Computed values

Experiment gives In0.5Ga0.5N (alloy, wurtzite, P63mc) a band gap of 1.75 eV (film, 295 K, optical absorption).
Q: What does optB88-vdW give for InGaN2 [R-3m]?
A: The computed direct band gap is 0.546 eV.